{"formula": "rhombohedral Al3GaSb3As", "sg": "R3m", "xc": "PET-OMAD-S (machine-learned potential)", "average volume per atom [Å3/atom]": 27.4}
{"formula": "monoclinic Mg2ZnO3", "sg": "P2/m", "case": "substitutional aluminum on the zinc site, 1 out of 8", "xc": "r²SCAN", "substitution energy E_sub [eV]": -1.11}
{"formula": "monoclinic ZrO2", "xc": "rigid-ion Morse (force field)", "average volume per atom [Å3/atom]": 11.8, "measured": "volume = 11.88 Å³/atom (diffraction)"}
{"formula": "beta-cristobalite SiO2", "sg": "I-42d", "case": "(110) surface, 8.9 Å film", "xc": "r²SCAN", "electron affinity [eV]": 4.35, "measured": "SiO2 (amorphous): electron affinity = 0.9 eV (300 K, approximate)"}
{"formula": "tetragonal Hf3TiC4", "sg": "P4/mmm", "case": "(110) facet, t_film = 11.4 Å", "xc": "PBEsol", "average DOS within approximately ±0.2 eV of the Fermi level [states/eV per atom]": 0.162}
{"formula": "monoclinic InScAl2O6", "sg": "P21/c", "case": "(001) facet, t_film = 7.7 Å", "xc": "PBE", "γ_surf [J/m²]": 1.25}
{"formula": "orthorhombic TaWN2", "sg": "Imm2", "xc": "PBE", "average volume per atom [Å3/atom]": 10.6}
{"formula": "orthorhombic In2AlN3", "sg": "Cmc21", "case": "(100) facet, t_film = 5.1 Å", "xc": "PBEsol", "IP [eV]": 4.88}
{"formula": "tetrataenite (NiFe)", "case": "(110) facet, t_film = 7.1 Å", "xc": "PBE", "remark": "doubtful", "spin polarization near the Fermi level [%]": -71.38}
{"formula": "GeSnO4", "sg": "Cmmm", "case": "(010) surface, 9.8 Å film", "xc": "rigid-ion Morse (force field)", "γ_surf [J/m²]": 1.95}
{"formula": "rutile SnO2", "sg": "P42/mnm", "case": "(100) facet, t_film = 9.5 Å", "xc": "r²SCAN", "electron affinity [eV]": 6.41, "measured": "SnO2 (P42/mnm): electron affinity = 4.8 eV"}
{"formula": "rhombohedral GeSi2N4", "sg": "R3m", "case": "neutral germanium-site vacancy (4-fold site), 28-atom host supercell", "xc": "GFN1-xTB (tight binding)", "theoretical largest spacing between adjacent energy levels near the Fermi level [eV]": 2.420, "theoretical energy gap between occupied and unoccupied states [eV]": 0.000}
{"formula": "BSb", "sg": "F-43m", "case": "Ga substituting for B, 1 in 27", "xc": "PET-OMat-S+D3(BJ) (machine-learned potential)", "substitution energy E_sub [eV]": 0.44}
{"formula": "wurtzite CdTe", "sg": "P63mc", "case": "(10-10) surface, 7.9 Å film", "xc": "LDA", "IP [eV]": 5.41, "measured": "CdTe (phase not stated): ionisation energy = 5.78 eV (photothreshold)"}
{"formula": "h-ScN", "case": "(11-20) facet, t_film = 5.5 Å", "xc": "PBEsol", "average nearest-neighbour interatomic distance [Å]": 2.055, "slab thickness d between the centres of the outermost atoms [Å]": 3.595, "minimum distance between any two atoms [Å]": 2.031}
{"formula": "1T-HfS2", "sg": "P-3m1", "case": "sheet, 1 layer", "xc": "PBE+rVV10L", "remark": "doubtful: it includes the strain energy of another functional's geometry", "formation energy from the elements [eV per atom]": -1.59}
{"formula": "vacancy-ordered double perovskite Rb2PdCl6", "xc": "PBEsol", "average volume per atom [Å3/atom]": 26.4, "measured": "volume = 27.69 Å³/atom (diffraction)"}
{"formula": "SrAg2As2", "sg": "P4/nmm", "case": "(100) surface, 6.6 Å film", "xc": "PBEsol", "WF [eV]": 4.21}
{"formula": "4H-SnS2", "sg": "P63mc", "case": "sheet, 2-layer", "xc": "optB86b-vdW", "cleaving energy [J/m²]": 0.33}
{"formula": "trigonal Cr3TaCN3", "sg": "P3m1", "case": "substitutional silicon on the carbon site, 1 out of 4", "xc": "r²SCAN", "substitution energy E_sub [eV]": 2.86}
{"formula": "trigonal HfZr2S6", "sg": "P-3m1", "case": "(11-20) facet, t_film = 9.4 Å", "xc": "r²SCAN", "electron affinity [eV]": 4.87}
{"formula": "orthorhombic TlI", "sg": "Cmcm", "xc": "HSE06@PBE", "theoretical band gap [eV]": 2.53, "measured": "band gap = 2.8 eV"}
{"formula": "Ti2HfCN2", "sg": "Imm2", "case": "(010) surface, 4.3 Å film", "xc": "PBE", "average DOS within approximately ±0.2 eV of the Fermi level [states/eV per atom]": 0.438}
{"formula": "trigonal Te", "xc": "LDA", "average volume per atom [Å3/atom]": 31.5, "measured": "volume = 33.77 Å³/atom (diffraction)"}
{"formula": "orthorhombic HfTiO4", "sg": "Pmn21", "case": "(100) facet, t_film = 7.8 Å", "xc": "PBEsol", "electron affinity [eV]": 3.43}
{"formula": "GaAl5P2As4", "sg": "Cm", "case": "(010) surface, 18.0 Å film", "xc": "TPSS", "electron affinity [eV]": 4.30}
{"formula": "tetragonal HfZr5Si2O16", "sg": "I-4m2", "xc": "MACE-MPA-0+D3(BJ) (machine-learned potential)", "polycrystalline transverse sound velocity [km s⁻¹]": 3.748, "θD from elastic constants [K]": 567.0}
{"formula": "In2GaAlO6", "sg": "P-6m2", "case": "Mg substituting for In, 25% Mg", "xc": "r²SCAN", "net spin magnetic moment per cell [μB]": 1, "maximum site-projected spin moment [μB]": 0.226}
{"formula": "tetragonal HfTi5Cr2N8", "sg": "I4/mmm", "xc": "PBEsol", "remark": "not the ground state", "average volume per atom [Å3/atom]": 9.4}
{"formula": "layered LiMoO2", "sg": "R-3m", "xc": "PET-MAD-S 1.6 (machine-learned potential)", "average volume per atom [Å3/atom]": 8.9}
{"formula": "defect chalcopyrite HgGa2Se4", "sg": "I-4", "case": "neutral selenium on the gallium site (site 2 of 2), vs. pure elements, 35 atoms/cell", "xc": "LDA", "remark": "doubtful: it includes the strain energy of another functional's geometry", "defect formation enthalpy ΔHf [eV]": 3.05}
{"formula": "Sr2ZrTiO6", "sg": "I4/m", "case": "(100) surface, 5.6 Å film", "xc": "r2SCAN+D3(BJ)", "theoretical band gap [eV]": 4.08}